Computed values

Task: estimate the r2SCAN meta-GGA result for orthorhombic MgGeN2 (Pna21) (+3% biaxial strain in the (100) plane, other dimensions held).
Answer: calculated band gap 3.10 eV
Measurements on MgGeN2 (Pna21) find a band gap of 4.28 eV (film, optical transmittance).

Task: estimate the DFT (PBE) result for Mn2Ni5 (Immm).
Answer: volume per atom 11.7 Å³ per atom

Q: What does DFT (PBE) give for GeSi5N8 (I-4) (+1% biaxial strain in the (110) plane)?
A: The volume per atom is 10.2 Å³ per atom.

Q: What does r2SCAN meta-GGA give for CuIn$_{2}$SnO$_{6}$ (P$\bar{6}$m2) (under 10 GPa) (remark: doubtful: the average over energy may be far from the value at the Fermi level itself, and can even change the other way)?
A: The density of states within about 0.2 eV of the Fermi energy is 0.104 states/eV per atom and the spin polarization near the Fermi level is -42.25 %.

Task: estimate the DFT (PBEsol) result for GeC (P3m1).
Answer: compression modulus 186 GPa

Task: estimate the DFT (PBEsol) result for InGa$_{2}$P$_{3}$ (Imm2).
Answer: volume per atom 21.7 Å³ per atom

Task: estimate the DFT (PBE) result for TiPt$_{3}$SSe$_{7}$ (Pm) (remark: doubtful: it includes the strain energy of another functional's geometry).
Answer: formation enthalpy -0.51 eV per atom

Task: estimate the EAM (force field) result for Fe$_{3}$Ni$_{2}$ (P4/mmm) (+2% isotropic strain within the (001) plane) (remark: doubtful: it relaxed to a cell whose proportions differ from the given one's by over 8%).
Answer: total energy per atom referenced to zero strain 2.055 meV/atom and mean in-plane stress (negative in compression) 1.482 GPa

Q: What does PET-OMat-S (machine-learned potential) give for ordered TaW$_{1.5}$Mo$_{0.5}$N$_{3}$ (P3m1)?
A: The elastic stiffness c44 is 40.98 GPa, the Poisson's ratio (Hill) is 0.406, the polycrystalline P-wave velocity is 5.220 km/s, the speed of sound (shear waves, polycrystal) is 2.079 km/s and the θ$_{D}$ from the mean sound velocity is 303.6 K.

Task: estimate the GFN1-xTB (tight binding) result for In5PAs4 (I-4m2).
Answer: volume per atom 27.8 Å³ per atom

Task: estimate the DFT (PBEsol) result for NbTiO$_{4}$ (P4/mmm).
Answer: formation enthalpy -2.72 eV per atom

Task: estimate the rev-vdW-DF2 result for PbGeMo$_{2}$Te$_{6}$ (R3) (+1% isotropic strain within the (0001) plane).
Answer: density of states within about 0.2 eV of the Fermi energy 0.443 states/eV per atom, spin polarization near the Fermi level 78.97 %, maximum atom-resolved spin moment 1.891 Bohr magnetons, total energy per atom referenced to zero strain 1.099 meV/atom and mean in-plane stress (negative in compression) 0.690 GPa

Q: What does DFT-LDA give for VBrCl (Cm)?
A: The maximum atom-resolved spin moment is 2.338 Bohr magnetons.

Q: What does DFT (PBE) give for AuPdSi$_{2}$ (Cmcm)?
A: The volume per atom is 16.4 Å³ per atom.

Task: estimate the DFT (PBEsol) result for LiC (Immm).
Answer: ε(0) 6.2

Task: estimate the RPBE+D3 result for LiIn2H6 (P321).
Answer: density of states within about 0.2 eV of the Fermi energy 0.137 states/eV per atom

Q: What does SCAN give for KBiHf$_{2}$O$_{6}$ (Pmm2) (ε = +3% along [010], all other strain components zero) (remark: doubtful)?
A: The conduction-band effective mass is 1.22 m₀.

Q: What does PBEsol+D3 give for ordered NaCl$_{0.2}$Br$_{0.8}$ (I4/mmm)?
A: The conduction-band effective mass is 0.32 m₀.

Q: What does DFT (PBE) give for ordered Sn$_{0.5}$Ge$_{0.5}$Te (Pm) (+2% isotropic strain within the (001) plane)?
A: The volume per atom is 32.4 Å³ per atom.

Q: What does DFT (PBE) give for Ta$_{2}$NbN$_{3}$ (P$\bar{6}$) (-3.6% isotropic strain within the (0001) plane)?
A: The density of states within about 0.2 eV of the Fermi energy is 0.106 states/eV per atom, the total energy per atom referenced to zero strain is 63.54 meV/atom and the mean in-plane stress (negative in compression) is -25.47 GPa.

Q: What does PBEsol+D3 give for CdI2-type tin(IV) selenide (applied [1$\bar{1}$00]–[0001] shear of +1.8%) (remark: doubtful: the gap is so narrow that the bands may be inverted)?
A: The conduction-band effective mass is 0.23 m₀.
As measured, unstrained SnSe2 (trigonal, P-3m1) has an electron mass of 0.4 m_e.

Q: What does DFT (PBE) give for ordered HfVSi$_{1.5}$Ge$_{0.5}$ (Pm)?
A: The density of states within about 0.2 eV of the Fermi energy is 0.677 states/eV per atom.

Task: estimate the DFT (PBE) result for tetragonal Ba-122 (remark: doubtful).
Answer: density ρ 6.644 g/cc, average nearest-neighbor distance 2.542 angstrom, unit-cell parameter a 3.972 angstrom, c-axis lattice parameter 12.64 angstrom and mean bond length between the Fe site and its 4 nearest neighbours 2.321 angstrom
As measured, it has a = 3.957, c = 12.969 Å (tetragonal ThCr2Si2-type, 175 K, neutron powder diffraction).

Q: What does MACE-MPA-0 (machine-learned potential) give for L12 VRh$_{3}$ (under uniaxial strain of +1.6% in the [001] direction)?
A: The total energy per atom referenced to zero strain is 3.311 meV/atom and the uniaxial tensile stress (negative in compression) is 4.791 GPa.

Q: What does HSEsol give for an atomically thin sheet of scandium aluminate?
A: The calculated band gap is 3.74 eV.

Task: estimate the revPBE result for wurtzite cadmium telluride (+2% isotropic strain within the (0001) plane).
Answer: volume per atom 38.1 Å³ per atom
In the lab, unstrained CdTe (F-43m) shows a volume of 34.01 Å³/atom (diffraction).

Task: estimate the PET-OMat-S (machine-learned potential) result for MnIr3 (Cmcm) (-2% biaxial strain in the (001) plane).
Answer: volume per atom 13.4 Å³ per atom

Q: What does DFT (PBE) give for TaNb$_{2}$N$_{3}$ (P2$_{1}$/m) (ε = +2% along [001], all other strain components zero)?
A: The density of states within about 0.4 eV of the Fermi energy is 0.429 states/eV per atom.

Q: What does DFT (PBEsol) give for CsRbO (F$\bar{4}$3m) (-0.5% isotropic strain within the (001) plane) (remark: doubtful)?
A: The direction-averaged hole mass m$_{h}$ (harmonic mean) is 2.320 m₀.

Q: What does rev-vdW-DF2 give for MgCo2O4 (Pmmn) (-3.6% biaxial strain in the (100) plane)?
A: The calculated band gap is 0.61 eV.

Task: estimate the PBE+U result for AgCo$_{2}$AsO$_{4}$ (Pmn2$_{1}$).
Answer: unit-cell parameter a 6.677 angstrom, b 7.058 angstrom and c-axis lattice parameter 4.897 angstrom

Task: estimate the PBE+D3(BJ) result for Mg$_{2}$ZnCl$_{6}$ (C2/m) (+1% isotropic strain within the (001) plane).
Answer: unit-cell parameter a 6.283 angstrom, b 10.88 angstrom, c-axis lattice parameter 6.175 angstrom, density ρ 2.731 g/cc, average nearest-neighbor distance 2.489 angstrom and shortest Cl–neighbor distance in the first coordination shell 2.482 angstrom